DFT results

According to r²SCAN, Cd8S7Se [P2/m] has a ρ_calc of 6.037 g cm⁻³, a mean nearest-neighbour (NN) spacing of 2.726 Å, a unit-cell parameter a of 6.723 Å, a lattice parameter b of 3.882 Å, a c of 12.87 Å and an interaxial angle β in the conventional cell of 100.0 °.
According to GW (G0W0 from PBE), Zr3SSe5 [P3m1] has a calculated direct band gap of 1.711 eV.
At the r²SCAN level, a nanosheet of NbWTe4 (biaxially strained in plane by +1%) shows a work function φ of 5.1 eV.
According to PET-OMAD-S (machine-learned potential), B1 lanthanum antimonide has a cell volume per atom of 34 Å3/atom. When LaSb (Fm-3m) is measured, the volume is 33.93 Å³/atom (diffraction).
According to rev-vdW-DF2, MoReS3Se [Pmm2] (-1.6% biaxial strain in the (010) plane) has a unit-cell parameter a of 3.109 Å, a lattice parameter b of 12.64 Å, a c of 5.443 Å, a ρ_calc of 7.100 g cm⁻³, a mean nearest-neighbour (NN) spacing of 2.420 Å and a shortest Se nearest-neighbour distance of 2.537 Å.
At the TPSS level, HfVO4 [P-421m] (spin-paired calculation) (remark: doubtful) shows a density of states within about 0.4 eV of the Fermi energy of 0.569 states/eV per atom.
According to PBEsol+D3(BJ)-ATM, zinc-blende HgSe [F-43m] has a calculated VBM–CBM gap of 0.0 eV. In the lab, it shows a band gap of 0.0 eV (zero-gap material).
At the PET-MAD-S 1.6 (machine-learned potential) level, cubic CsO4Cl (+2.4% (001) biaxial strain) shows a total energy per atom referenced to zero strain of 2.514 meV/atom and an average in-plane normal stress (+ tensile, − compressive) of 0.755 GPa.
At the GGA-PBE level, Y2LuScO6 [P3m1] (+1.5% biaxial strain in the (0001) plane) shows a total energy per atom referenced to zero strain of 4.735 meV/atom and an average in-plane normal stress (+ tensile, − compressive) of 4.016 GPa.
At the GFN1-xTB (tight binding) level, Si4GeSn3 [Cm] (-1.5% (001) biaxial strain) shows a cell volume per atom of 25 Å3/atom.
At the Stillinger-Weber (force field) level, Cd7S5Se2 [R3m] (under uniaxial strain of +1% in the [1-100] direction) shows a cell volume per atom of 26 Å3/atom.
At the PET-OMAD-S+D3(BJ) (machine-learned potential) level, CdHg2Zn2Te5 [Imm2] (under uniaxial strain of +0.75% in the [100] direction) shows a cell volume per atom of 31 Å3/atom.
At the MACE-MPA-0 (machine-learned potential) level, B2 PdAl (-1% (110) biaxial strain) shows a lowest Γ-point phonon frequency excluding acoustic modes (imaginary reported as negative) of 206.1 cm^-1.
At the LAK level, InGaAsSb [R3m] (remark: doubtful: the gap is so narrow that the bands may be crossed or inverted) shows a calculated VBM–CBM gap of 0.1 eV.
According to GGA-PBEsol, SiGe [R3m] (+1% biaxial strain in the (11-20) plane) has a hole effective mass mh* harmonically averaged over directions of 0.117 m_0, a total energy per atom referenced to zero strain of 2.415 meV/atom and an average in-plane normal stress (+ tensile, − compressive) of 1.793 GPa.
According to GGA-PBE, ReCuZnAl [P4mm] (under an applied pressure of 8 GPa) has a unit-cell parameter a of 2.693 Å, a c of 7.339 Å, a ρ_calc of 10.68 g cm⁻³, a mean nearest-neighbour (NN) spacing of 2.602 Å and a mean distance between the rhenium site and the 12 closest atoms of 2.708 Å.